Simulation summary

Formula, Space group, Case, Theory, Remark, Result, expt.
ZnMgSe2, P4/mmm, -, SevenNet-0 (machine-learned potential), -, elastic stiffness coefficient c44 35.58 GPa; Poisson's ratio (Hill) 0.296; isotropic aggregate VP 4.659 km s⁻¹; polycrystalline transverse sound velocity 2.509 km s⁻¹; Debye temperature from elastic constants 305.7 K, -
LuCaNa3Se4, P-43m, -, PBEsol, -, elastic stiffness coefficient c44 9.72 GPa; Poisson's ratio (Hill) 0.375; isotropic aggregate VP 3.657 km s⁻¹; polycrystalline transverse sound velocity 1.634 km s⁻¹; Debye temperature from elastic constants 177.6 K, -
SnSi4C5, R3m, -, PET-OMAD-S+D3(BJ) (machine-learned potential), -, elastic stiffness coefficient c44 116.9 GPa, -
Be2LiGe2, P4/nmm, -, PET-OMAD-S (machine-learned potential), -, elastic stiffness coefficient c44 33.27 GPa; Poisson's ratio (Hill) 0.268; isotropic aggregate VP 5.556 km s⁻¹; polycrystalline transverse sound velocity 3.127 km s⁻¹; Debye temperature from elastic constants 427.8 K, -
CuAuCo, P3m1, -, MACE-MPA-0 (machine-learned potential), -, elastic stiffness coefficient c44 42.05 GPa; highest phonon frequency at q = 0 for the cell used in the calculation 218.8 cm-1, -
Zr2HfCN2, P3m1, -, PET-OMAD-S (machine-learned potential), -, elastic stiffness coefficient c44 176.3 GPa; Poisson's ratio (Hill) 0.238; isotropic aggregate VP 6.811 km s⁻¹; polycrystalline transverse sound velocity 3.992 km s⁻¹; Debye temperature from elastic constants 576.3 K, -
MgCd2ZnS4, P3m1, -, PET-OMAD-S (machine-learned potential), -, elastic stiffness coefficient c44 16.24 GPa; Poisson's ratio (Hill) 0.357; isotropic aggregate VP 4.647 km s⁻¹; polycrystalline transverse sound velocity 2.194 km s⁻¹; Debye temperature from elastic constants 259.3 K, -
AlInSb2, P3m1, -, PET-OMat-S (machine-learned potential), -, elastic stiffness coefficient c44 18.48 GPa, -
RbBiSe2, R-3m, -, MACE-MPA-0 (machine-learned potential), -, elastic stiffness coefficient c44 18.61 GPa; Poisson's ratio (Hill) 0.258; isotropic aggregate VP 3.067 km s⁻¹; polycrystalline transverse sound velocity 1.751 km s⁻¹; Debye temperature from elastic constants 180.4 K, -
NiMoTi2, P4/mmm, -, MACE-MPA-0 (machine-learned potential), -, elastic stiffness coefficient c44 35.47 GPa; Poisson's ratio (Hill) 0.360; isotropic aggregate VP 5.268 km s⁻¹; polycrystalline transverse sound velocity 2.467 km s⁻¹; Debye temperature from elastic constants 336.5 K, -
PbSiGe2, P-4m2, on the lattice of SnSiGe2, PBE, -, elastic stiffness coefficient c44 36.97 GPa, -
SnSi5Ge6, P3m1, -, GFN1-xTB (tight binding), -, elastic stiffness coefficient c44 29.53 GPa, -
Nb3W, P4/mmm, -, PET-OMat-S (machine-learned potential), -, elastic stiffness coefficient c44 9.85 GPa; Poisson's ratio (Hill) 0.450; isotropic aggregate VP 4.539 km s⁻¹; polycrystalline transverse sound velocity 1.372 km s⁻¹; Debye temperature from elastic constants 178.8 K, -
purple plague (Al2Au), Fm-3m, -, PBE, -, elastic stiffness coefficient c44 51.51 GPa; Poisson's ratio (Hill) 0.333; isotropic aggregate VP 4.622 km s⁻¹; polycrystalline transverse sound velocity 2.311 km s⁻¹; Debye temperature from elastic constants 292.3 K, "Debye temperature 192 K (from 197Au recoil-free fraction, Mössbauer recoil-free fraction)"
HgCoZr4, I422, -, MACE-MPA-0 (machine-learned potential), -, elastic stiffness coefficient c44 23.88 GPa, -
GaAs, P6_3/mmc, at 1.5 GPa, GFN1-xTB (tight binding), -, elastic stiffness coefficient c44 5.72 GPa; Poisson's ratio (Hill) 0.322, GaAs (F-43m) at ambient pressure: Poisson's ratio 0.24
Mo2NbCN2, P-6m2, -, PET-OMAD-S (machine-learned potential), -, elastic stiffness coefficient c44 196.0 GPa; Poisson's ratio (Hill) 0.255; isotropic aggregate VP 8.143 km s⁻¹; polycrystalline transverse sound velocity 4.669 km s⁻¹; Debye temperature from elastic constants 711.5 K, -
In3NPAs, P3m1, -, PET-OMAD-S (machine-learned potential), -, elastic stiffness coefficient c44 24.01 GPa; Poisson's ratio (Hill) 0.329; HV (empirical estimate) 4.163 GPa; isotropic aggregate VP 4.375 km s⁻¹; polycrystalline transverse sound velocity 2.209 km s⁻¹; Debye temperature from elastic constants 260.2 K, -
Pd3Ag5, I4/mmm, -, EAM (force field), -, elastic stiffness coefficient c44 56.24 GPa, -
FePbCO2, P4/mmm, -, SevenNet-0 (machine-learned potential), -, elastic stiffness coefficient c44 42.30 GPa, -
Na2TaNbO6, R-3, -, SevenNet-l3i5 (machine-learned potential), doubtful: the cell is unstable against strain in DFT, elastic stiffness coefficient c44 31.29 GPa; Poisson's ratio (Hill) 0.316; isotropic aggregate VP 5.996 km s⁻¹; polycrystalline transverse sound velocity 3.113 km s⁻¹; Debye temperature from elastic constants 449.2 K, -
FeBiSc2O6, R3, -, PET-OMat-S (machine-learned potential), -, elastic stiffness coefficient c44 62.46 GPa; Poisson's ratio (Hill) 0.309; isotropic aggregate VP 6.160 km s⁻¹; polycrystalline transverse sound velocity 3.240 km s⁻¹; Debye temperature from elastic constants 464.5 K, -
Cr7Ta6, R-3m, -, MACE-MPA-0 (machine-learned potential), -, elastic stiffness coefficient c44 57.42 GPa, -
Nb2Se8I, I422, -, PET-MAD-S 1.6 (machine-learned potential), -, elastic stiffness coefficient c44 3.70 GPa, -
Sc2Zn2S5, P-3m1, -, PET-OMat-S+D3(BJ) (machine-learned potential), -, elastic stiffness coefficient c44 20.06 GPa; Poisson's ratio (Hill) 0.264, -
anti-K2NiF4-type Ca4P2O, -, -, PET-OMAD-S (machine-learned potential), -, elastic stiffness coefficient c44 41.11 GPa; Poisson's ratio (Hill) 0.211; isotropic aggregate VP 6.824 km s⁻¹; polycrystalline transverse sound velocity 4.132 km s⁻¹; Debye temperature from elastic constants 492.2 K, -
ZrNbCSi, R3m, -, PET-OMat-S (machine-learned potential), -, elastic stiffness coefficient c44 21.03 GPa; Poisson's ratio (Hill) 0.389; isotropic aggregate VP 5.821 km s⁻¹; polycrystalline transverse sound velocity 2.486 km s⁻¹; Debye temperature from elastic constants 336.9 K, -
Zn3Mg4O7, R-3m, -, SevenNet-l3i5 (machine-learned potential), -, elastic stiffness coefficient c44 66.96 GPa; Poisson's ratio (Hill) 0.283; isotropic aggregate VP 7.303 km s⁻¹; polycrystalline transverse sound velocity 4.015 km s⁻¹; Debye temperature from elastic constants 620.8 K, -
Al2Ru, I4/mmm, -, r2SCAN, -, elastic stiffness coefficient c44 182.9 GPa; Poisson's ratio (Hill) 0.203; isotropic aggregate VP 7.659 km s⁻¹; polycrystalline transverse sound velocity 4.676 km s⁻¹; Debye temperature from elastic constants 642.5 K, "Al2Ru (orthorhombic TiSi2 type, Fddd): Debye temperature 520 K (ceramic, from elastic constants, ultrasonic pulse echo)"
HfSSe, R3m, -, PET-OMat-S (machine-learned potential), -, elastic stiffness coefficient c44 23.64 GPa, -
InCuAg2Au, R3m, -, PET-MAD-S 1.6 (machine-learned potential), -, elastic stiffness coefficient c44 30.79 GPa; Poisson's ratio (Hill) 0.413; isotropic aggregate VP 3.152 km s⁻¹; polycrystalline transverse sound velocity 1.212 km s⁻¹; Debye temperature from elastic constants 157.5 K, -
AlScInN3, P3m1, -, PET-OMat-S (machine-learned potential), -, elastic stiffness coefficient c44 59.14 GPa; Poisson's ratio (Hill) 0.315; isotropic aggregate VP 6.951 km s⁻¹; polycrystalline transverse sound velocity 3.616 km s⁻¹; Debye temperature from elastic constants 503.0 K, -